Calculated properties

YMnO3 [P63cm]; r2SCANh; theoretical smallest direct band-gap energy Eg,dir 2.08 eV [measured: optical gap 1.28 eV (hexagonal, single crystal, 298 K, absorption edge)]
cubic europous oxide (EuO) [Fm-3m]; r2SCAN0; ΔEf -2.93 eV/atom [measured: formation enthalpy -592 kJ/mol (298 K)]
orthorhombic vanadium hemicarbide; B3LYP; unit-cell edge length a 4.470 angstrom; unit cell dimension b 5.833 angstrom; length of lattice vector c 4.993 angstrom [measured: a = 4.567, b = 5.744, c = 5.026 Å (diffraction, on the paper's own axes)]
trigonal platinum(IV) selenide (PtSe2) [P-3m1]; PET-OMat, harmonic, on a structure that the potential relaxed and DFT didn't (remark: without LO-TO splitting); ω_max(Γ) 217 1/cm
L12 trinickel silicide; r2SCANh; unit-cell edge length a 3.451 angstrom [measured: a = 3.505 Å (β1, L1_2, phase stable below 1040 C)]
orthorhombic CsTmCdTe3 [Cmcm]; BLYP; ΔEf -1.13 eV/atom
chalcopyrite magnesium silicon diphosphide [I-42d], geometry: r2SCAN; G0W0@PBE; theoretical energy gap 2.17 eV [measured: band gap 2.34 eV (chalcopyrite, UV-vis-NIR transmittance)]
cubic Er2CdS4 [Fd-3m]; SCAN; cell volume per atom 24.5 Å3/atom [measured: volume 24.42 Å³/atom (diffraction)]
orthorhombic titanium(III) oxide chloride (TiOCl) [Pmmn]; r2SCANh; cell volume per atom 17.7 Å3/atom [measured: volume 17.06 Å³/atom (diffraction)]
rhombohedral indium trihydroxide (In(OH)3) [R-3]; HSEsol; cell volume per atom 8.8 Å3/atom
Ba5Ta4O15 [P-3m1]; rev-vdW-DF2; unit-cell edge length a 5.801 angstrom; length of lattice vector c 11.831 angstrom [measured: a = 5.79, c = 11.802 Å (powder XRD)]
stannite copper cadmium tin selenide; SCAN; unit-cell edge length a 5.830 angstrom; length of lattice vector c 11.473 angstrom [measured: a = 5.81 Å]
cubic perovskite KMnF3 [Pm-3m]; MS2; unit-cell edge length a 4.192 angstrom [measured: a = 4.19 Å (perovskite, cubic or pseudocubic perovskite cell)]
Na2IrO3 [C2/m]; hybrid DFT (HSE06) (remark: the highest of several in any direction); longitudinal optical phonon frequency at the Γ point 623 1/cm
orthorhombic Rb4Ge(P2Se6)2 [Pca2_1]; PBE0; theoretical energy gap 3.20 eV [measured: Rb4Ge(P2Se6)2 (orthorhombic): band gap 2.0 eV]
monoclinic tellurium(IV) chloride (TeCl4) [C2/c]; r2SCAN0; unit-cell edge length a 17.378 angstrom; unit cell dimension b 10.648 angstrom; length of lattice vector c 15.639 angstrom; lattice angle β 116.87 degrees
rhombohedral dibismuth tritelluride [R-3m]; LAK; cell volume per atom 39.2 Å3/atom [measured: volume 33.95 Å³/atom (diffraction)]
cubic Laves phase HfV2; revTPSS; unit-cell edge length a 7.243 angstrom [measured: a = 7.37 Å (C15 (MgCu2 type), X-ray diffraction)]
cubic YGG (Y3Ga5O12) [Ia-3d]; B3LYP; ΔEf -2.78 eV/atom
cubic gadolinium hexaboride (GdB6) [Pm-3m]; DFT (r2SCAN) (remark: in its own antiferromagnetic order); net magnetic moment μ 0.00 μB/atom
trigonal Ba5Nb4O15 [P-3m1]; PBE0; unit-cell edge length a 5.792 angstrom; length of lattice vector c 11.812 angstrom [measured: a = 5.79, c = 11.794 Å (powder XRD)]
monoclinic Na2In2GeS6 [Cc], cell and ions relaxed in r2SCAN+rVV10; r2SCANh; theoretical smallest direct band-gap energy Eg,dir 3.38 eV [measured: band gap 3.17 eV (powder, 298 K, UV-vis diffuse reflectance)]
rhombohedral dithallium sulfide (Tl2S) [R3]; revTPSS; unit-cell edge length a 12.228 angstrom; length of lattice vector c 18.127 angstrom [measured: a = 12.2, c = 18.17 Å (distorted anti-CdI2 type)]
orthorhombic La4FeSb2Se10 [Pbcm]; PBE+D3 (remark: D3 may have made this false); ΔEf -1.33 eV/atom